First-principles data

r2SCAN meta-GGA run on Ni3Si0.75Ge0.25 (Pm-3m), random substitutional alloy finished: energy of formation = -0.39 eV/atom
r2SCAN+rVV10 run on Cd0.629Zn0.371Te (F-43m), random substitutional alloy finished: energy of formation = -0.52 eV/atom
r2SCAN meta-GGA run on CuPO3F (copper(II) monofluorophosphate) (P-1) finished: energy of formation = -1.97 eV/atom
r2SCAN+rVV10 run on CuTaS3 (P21/m) finished: energy of formation = -0.86 eV/atom
r2SCAN+rVV10 run on GdNHBr (P63mc) finished: energy of formation = -1.52 eV/atom
r2SCAN meta-GGA run on Ta5Ge2.25Ga0.75 (I4/mcm), random substitutional alloy finished: energy of formation = -0.39 eV/atom
r2SCAN+rVV10 run on Te0.933O0.067 (P3121), random substitutional alloy (remark: The cell didn't keep the structure that is given, since its atoms moved up to 0.9 Å from their sites, so its values are those of a distorted form) finished: energy of formation = -0.02 eV/atom
r2SCAN+U run on tephroite (manganese(II) orthosilicate) finished: energy of formation = -2.53 eV/atom; vs lab value: formation enthalpy = -413.5 kcal/mol (tephroite, 298 K)
r2SCAN+rVV10 run on Cu2ZnGeTe3.917S0.083 (I-4), random alloy finished: energy of formation = -0.21 eV/atom
r2SCAN meta-GGA run on CaAl3GaO7 (C2/c), random substitutional alloy finished: energy of formation = -3.06 eV/atom
r2SCAN+rVV10 run on SnS0.625Se0.375 (Pnma), random substitutional alloy finished: energy of formation = -0.50 eV/atom
r2SCAN meta-GGA run on SrIn1.25Y0.75O4 (Pnma), random substitutional alloy finished: energy of formation = -2.75 eV/atom
r2SCAN meta-GGA run on hexagonal PtPb finished: energy of formation = -0.31 eV/atom; vs lab value: formation enthalpy = -69.39 kJ/mol (high-temperature direct synthesis calorimetry)
r2SCAN meta-GGA run on Cs2Pt(NO3)5 (P3221) finished: energy of formation = -0.62 eV/atom
r2SCAN meta-GGA run on Ca3.75Sr1.25Si3 (I4/mcm), random substitutional alloy finished: energy of formation = -0.53 eV/atom
r2SCAN+rVV10 run on Tl2ZrSeS2 (P21/m) finished: energy of formation = -1.14 eV/atom
r2SCAN meta-GGA run on B0.733Ni0.267As (F-43m), random alloy finished: energy of formation = 0.01 eV/atom
r2SCAN meta-GGA run on ordered Cd0.2Zn0.8O (I-4m2) finished: energy of formation = -1.52 eV/atom
r2SCAN+rVV10 run on sodium uranium bromide (NaUBr4) (C2/m) finished: energy of formation = -1.71 eV/atom
r2SCAN+rVV10 run on intermetallic BaSrAu (P3m1) finished: energy of formation = -0.49 eV/atom
r2SCAN meta-GGA run on CaMo0.5Se0.5O4 (I41/a), random substitutional alloy finished: energy of formation = -2.29 eV/atom
r2SCAN meta-GGA run on Ni1.5Fe0.5B (I4/mcm), random substitutional alloy finished: energy of formation = -0.24 eV/atom
r2SCAN meta-GGA run on chalcopyrite AGS (I-42d) finished: energy of formation = -0.63 eV/atom; vs lab value: formation enthalpy = -302.8 kJ/mol (298 K, EMF)
r2SCAN+rVV10 run on ordered CdTe0.25Se0.75 (P-43m) finished: energy of formation = -0.66 eV/atom